Benchmark for Ca3GeN3 (R-3)

Lattice constant c: expt.: 9.268 Å (powder X-ray diffraction) | calculated: r2SCAN 9.289 Å; HSE06 9.29 Å
Lattice constant a: expt.: 9.208 Å (powder X-ray diffraction) | calculated: HSE06 9.181 Å; r2SCAN 9.176 Å